Simulation summary

| Crystal | Space group | Method | Result | measured |
|---|---|---|---|---|
| Sc2Co3Al | P63/mmc | MACE-MPA-0 (machine-learned potential) | elastic stiffness constant C44 17.28 GPa; VRH Poisson's ratio 0.367; longitudinal sound velocity vl (polycrystalline) 5.382 km s⁻¹; transverse sound velocity vt of the polycrystalline aggregate 2.470 km s⁻¹; Debye temperature from elastic wave velocities 342.1 K | - |
| rhombohedral CaB2SiO6 | R-3 | MACE-MPA-0+D3(BJ) (machine-learned potential) | elastic stiffness constant C44 53.60 GPa; VRH Poisson's ratio 0.267 | - |
| rhombohedral Ti2GaC | R3m | PET-MAD-S 1.6 (machine-learned potential) | elastic stiffness constant C44 90.69 GPa; VRH Poisson's ratio 0.214 | - |
| rhombohedral CoNiCu2 | R-3m | MACE-MPA-0 (machine-learned potential) | elastic stiffness constant C44 59.56 GPa; VRH Poisson's ratio 0.304; longitudinal sound velocity vl (polycrystalline) 5.436 km s⁻¹; transverse sound velocity vt of the polycrystalline aggregate 2.886 km s⁻¹; Debye temperature from elastic wave velocities 427.1 K | - |
| rhombohedral Ni2Cu2Al3 | R3m | PET-OMat-S (machine-learned potential) | elastic stiffness constant C44 51.85 GPa; VRH Poisson's ratio 0.328; longitudinal sound velocity vl (polycrystalline) 5.581 km s⁻¹; transverse sound velocity vt of the polycrystalline aggregate 2.823 km s⁻¹; Debye temperature from elastic wave velocities 401.0 K | - |
| Mn3Fe4 | I4/mmm | PET-OMat-S (machine-learned potential) | elastic stiffness constant C44 116.9 GPa; VRH Poisson's ratio 0.309; longitudinal sound velocity vl (polycrystalline) 5.862 km s⁻¹; transverse sound velocity vt of the polycrystalline aggregate 3.081 km s⁻¹; Debye temperature from elastic wave velocities 457.9 K | - |
| wurtzite InP | P63mc | PBEsol | elastic stiffness constant C44 26.35 GPa; VRH Poisson's ratio 0.294; longitudinal sound velocity vl (polycrystalline) 4.780 km s⁻¹; transverse sound velocity vt of the polycrystalline aggregate 2.583 km s⁻¹; Debye temperature from elastic wave velocities 292.1 K | InP (F-43m): Poisson's ratio = 0.292 (isotropic average of measured elastic constants), longitudinal speed of sound = 5.13 km/s; InP (cubic, F-43m): Debye temperature = 420 K (300 K); InP (zincblende, F-43m): transverse speed of sound = 3.1 km/s (300 K) |
| rhombohedral CoPt2Cu | R3m | PET-OMat-S (machine-learned potential) | elastic stiffness constant C44 59.37 GPa; VRH Poisson's ratio 0.322; longitudinal sound velocity vl (polycrystalline) 4.463 km s⁻¹; transverse sound velocity vt of the polycrystalline aggregate 2.288 km s⁻¹; Debye temperature from elastic wave velocities 318.1 K | - |
| tetragonal K2MgGeSe4 | I-42m | MACE-MPA-0 (machine-learned potential) | elastic stiffness constant C44 1.56 GPa; VRH Poisson's ratio 0.366; longitudinal sound velocity vl (polycrystalline) 2.758 km s⁻¹; transverse sound velocity vt of the polycrystalline aggregate 1.269 km s⁻¹; Debye temperature from elastic wave velocities 139.6 K | - |
| hexagonal Hg4N2ICl | P63/mmc | PET-OMat-S (machine-learned potential) | elastic stiffness constant C44 12.01 GPa; highest Gamma-point phonon wavenumber of the calculated cell 654.1 cm⁻¹; excess enthalpy over a mechanical mixture of P63/mmc Hg2NCl and P63/mmc Hg2NI -2.131 meV atom⁻¹; VRH Poisson's ratio 0.350; longitudinal sound velocity vl (polycrystalline) 3.052 km s⁻¹; transverse sound velocity vt of the polycrystalline aggregate 1.468 km s⁻¹ | - |
| La6AlTe2 | P-62m | PET-MAD-S 1.6 (machine-learned potential) | elastic stiffness constant C44 22.58 GPa; VRH Poisson's ratio 0.360; longitudinal sound velocity vl (polycrystalline) 3.079 km s⁻¹; transverse sound velocity vt of the polycrystalline aggregate 1.441 km s⁻¹; Debye temperature from elastic wave velocities 151.3 K | - |
| Pt2PdNi4 | R3m | PET-OMat-S (machine-learned potential) | elastic stiffness constant C44 62.71 GPa; VRH Poisson's ratio 0.331; longitudinal sound velocity vl (polycrystalline) 4.823 km s⁻¹; transverse sound velocity vt of the polycrystalline aggregate 2.426 km s⁻¹; Debye temperature from elastic wave velocities 343.5 K | - |